compound  space group  case  method  result  experimental value
3C-SiC  -  at 7.5 GPa  PW91  volume 10 Å3/atom  SiC (F-43m) at ambient pressure: volume = 10.35 Å³/atom (diffraction)
cesium manganese indium fluoride (CsMnInF₆)  Imma, No. 74  -  r2SCAN  net magnetic moment μ 0.0 Bohr magnetons per atom  -
ordered Ge₀.₅Si₂.₅N₄  Pm, No. 6  +1.5% biaxial strain in the (001) plane, other dimensions held  PBE  average nearest-neighbor distance 1.764 Å; shortest bond length from N to its first coordination sphere 1.735 Å; first-shell N bond distance (max.) 1.865 Å  -
rutile MoO₂  -  -  r2SCAN+D3(BJ)  DOS within ~0.2 eV of EF 0.204 states/eV per atom; spin polarisation in the vicinity of the Fermi level 100 %; maximum local spin moment 1.857 μB; relative energy E_rel (reference: Fd-3m structure) -378.4 meV atom⁻¹  -
Al2B3As5  R3m  -  PBEsol  E_f 0.0 eV per atom  -
cobalt antimonide (CoSb₂)  Pa-3, No. 205  -  PBE  E_f 0.0 eV per atom  CoSb2 (P21/c): formation enthalpy = -54 kJ/mol (298 K)
BaZrAl₆ intermetallic  P4/mmm, No. 123  -  PET-OMat-S (machine-learned potential)  lowest zone-centre optic mode frequency (negative when imaginary) -105.9 cm⁻¹  -
NaCl-type SnSe  -  -  PBEsol  volume 26 Å3/atom  volume = 27.27 Å³/atom (diffraction)